Computed values

We ran PBE0+SOC on CdSnGeZnO4 (space group Pm) and found that its calculated minimum direct band gap is 2.811 eV.
When RbNaCdO2 (space group C2/m) is calculated with r²SCAN+D3(BJ) (remark: doubtful), the direction-averaged hole mass mh (harmonic mean) is 2.312 m0.
When Ni2InSb (space group P-6m2) is calculated with BLYP, the formation energy is -0.15 eV/atom.
We ran rev-vdW-DF2 on Mg6In2N (space group Fm-3m) and found that its V/N is 19.2 Å³/atom.
We ran HSE12s on In5AlP4As2 (space group P3m1) (with the lattice vectors of In5AlP4Sb2) and found that its calculated band-gap energy is 0.65 eV.
We ran SevenNet-l3i5 (machine-learned potential) on Cd3Zn3S2Se4 (space group Cm) and found that its lowest Γ-point phonon frequency excluding acoustic modes (imaginary reported as negative) is 37.37 1/cm.
When La2Zr2O7 (space group C2/m) is calculated with PBEsol, the V/N is 17.9 Å³/atom. As measured, La2Zr2O7 (Fd-3m) has a volume of 14.35 Å³/atom (diffraction).
We ran PBEsol on In7P4Sb3 (space group R3m) and found that its V/N is 29.2 Å³/atom.
When lead(IV) chloride (space group I-42m) is calculated with rVV10, the calculated band-gap energy is 1.16 eV.
When Hg4MgS4Se (space group R3m) is calculated with PBEsol, the V/N is 25.5 Å³/atom.
We ran PBEsol on CdTiTeO6 (space group P312) (remark: without LO-TO splitting) and found that its ω_max(Γ) is 661 1/cm.
When SrCa2P2 (space group P-3m1) is calculated with mBEEF, the direction-averaged hole mass mh (harmonic mean) is 0.884 m0.